| compound | symmetry | lab value | theory | remark | volume [Å³ per atom] |
|---|---|---|---|---|---|
| PdTi | P2$_{1}$/m | PdTi (Pm-3m): volume = 16.08 Å³/atom (diffraction) | EAM (force field) | doubtful | 17 |
| MgSi$_{2}$O$_{5}$ | Cmcm | - | DFT-HSE06 | - | 9 |
| Ca8Mg3Zn3 | Amm2 | - | MACE-MPA-0 (machine-learned potential) | - | 30 |
| Cu$_{4}$Mg$_{2}$Ca | I4/mcm | - | SevenNet-0 (machine-learned potential) | - | 18 |
| Pb$_{8}$Se$_{5}$STe$_{2}$ | F222 | - | DFT-r2SCAN | - | 30 |
| Ba$_{4}$SiGe | R$\bar{3}$m | - | DFT-PBEsol | - | 40 |
| ZnNi$_{2}$Ta | P4/mmm | - | DFT-HSE06 | - | 13 |
| Al$_{2}$NbHf$_{3}$ | P$\bar{3}$m1 | - | DFT-r2SCAN | - | 19 |
| Al$_{4}$RhEuSiGe | I4/mmm | - | MACE-MPA-0 (machine-learned potential) | - | 18 |
| Ta2W4Ga5B3 | C2 | - | DFT-r2SCAN | - | 14 |
| CuCd2AlSe4 | I-4 | - | B3PW91 | - | 25 |
| SnV$_{7}$ | I4/mmm | - | MACE-MPA-0 (machine-learned potential) | - | 14 |